Formula, Symmetry, System, Method, Remark, Result, expt.
Ruddlesden-Popper Sr2ZrO4, I4/mmm, -1.5% biaxial strain in the (001) plane, r2SCAN, -, strain perpendicular to the (001) plane 0.948 %, -
VFe, Pm-3m, -, WC, -, magnetic moment per atom 0.4 Bohr magnetons per atom, saturation moment per atom = 0.41 μB (saturation magnetisation)
TiVO₄, "I4̄m2, #119", under 8 GPa pressure, PBEsol, -, density of states within about 0.2 eV of the Fermi energy 0.463 states/eV per atom; DOS spin polarization near EF 83.92 %; maximum atom-resolved spin moment 0.635 Bohr magnetons, -
HfGeO4, I41/a, -, PBEsol, -, cell length a 4.843 Å; cell parameter along the c axis 10.44 Å; calculated density 8.551 g cm⁻³; average distance from each atom to its closest neighbor 1.836 Å; shortest Ge–X distance (X in the first shell) 1.780 Å; longest Ge–X distance (X = first-shell neighbor) 1.780 Å, "a = 4.85, c = 10.5 Å (scheelite)"
GaB3N2As2, Pmm2, -, GW (G0W0@PBE), -, calculated smallest direct gap 1.543 eV, -
InGa₂P₃, "I4̄m2, #119", uniaxial [100] strain of -1.2%, rev-vdW-DF2, -, volume per atom 22 Å³/atom, -
CrBr₂ (chromium dibromide), "P1̄, #2", +1% isotropic strain within the (001) plane, PBE+D3(BJ), -, volume per atom 26 Å³/atom, -
Li₂SbNbO₆, "Amm2, #38", -, PBEsol, -, volume per atom 14 Å³/atom, -
rock-salt PbSe, Fm-3m, -, GFN1-xTB (tight binding), -, K0 97 GPa, bulk modulus = 50 GPa
NbCoAl₂, "P4/mmm, #123", (110)-layered antiferromagnetic order, PBEsol, -, volume per atom 14 Å³/atom, -
cubic perovskite cesium calcium fluoride, "Pm3̄m, #221", -, PBEsol, -, calculated band gap 7.1 eV, -
Cd₂SiMoO₇, "Cm, #8", -, PBEsol, -, E_f -1.9 eV per atom, -
Na, P63/mmc, -, PET-MAD-S 1.6 (machine-learned potential), -, single-crystal elastic constant C11 7.50 GPa; single-crystal elastic constant C12 10.05 GPa; single-crystal elastic constant C13 3.38 GPa; single-crystal elastic constant C33 14.43 GPa; single-crystal elastic constant C44 1.46 GPa, -
ordered Cd₀.₅Hg₀.₅Se, "P3m1, #156", -, HSE06, -, calculated smallest direct gap 0.560 eV, -
NbTi₃Si₄, "Pmmm, #47", -0.75% isotropic strain within the (100) plane, PET-MAD-S 1.6 (machine-learned potential), -, volume per atom 15 Å³/atom, -
Al₅GaP₆, "P31m, #157", +1.6% isotropic strain within the (0001) plane, GFN1-xTB (tight binding), -, strain energy 4.910 meV per atom; average of the two in-plane principal stresses (tension taken as positive) 2.203 GPa, -
SrHfN2, P4/nmm, at 20 GPa, r2SCAN, -, cell length a 3.872 Å; cell parameter along the c axis 7.805 Å; calculated density 8.346 g cm⁻³; average distance from each atom to its closest neighbor 2.083 Å; average distance from the Hf site to its 5 nearest neighbors 2.050 Å, -
MgCdZn₃O₅, "R3m, #160", -, SevenNet-l3i5+D3(BJ) (machine-learned potential), -, lowest q = 0 optical phonon frequency ν_opt (minus sign if imaginary) 38.19 cm-1, -
FeCo₃, "Cmmm, #65", -, SCAN, -, density of states within about 0.2 eV of the Fermi energy 0.548 states/eV per atom; mean carrier speed at the Fermi energy 4.354 10⁵ m/s; DOS spin polarization near EF -51.10 %; maximum atom-resolved spin moment 2.839 Bohr magnetons, -
MnFe₅, "P3̄m1, #164", +1.5% isotropic strain within the (0001) plane, PBEsol, -, strain perpendicular to the (0001) plane -0.873 %, -
cubic perovskite cesium lead trifluoride, -, uniaxial [111] strain of -0.5%, MACE-MPA-0 (machine-learned potential), -, volume per atom 24 Å³/atom, unstrained CsPbF3 (Pm-3m): volume = 22.12 Å³/atom (diffraction)
CsCl-type SiRu, "Pm3̄m, #221", -, PET-OMat-S (machine-learned potential), without LO-TO splitting, highest Γ-point phonon frequency 230 cm-1, -
Co₄NiPtCu₂, "P2/m, #10", -, r2SCAN, -, magnetic moment per atom 1.1 Bohr magnetons per atom, -
Ga₄Al₂N₃P₃, "Cm, #8", "-4.5% equibiaxial strain in (100), other strain components zero", MACE-MPA-0 (machine-learned potential), -, strain energy 43.67 meV per atom; average of the two in-plane principal stresses (tension taken as positive) -11.11 GPa, -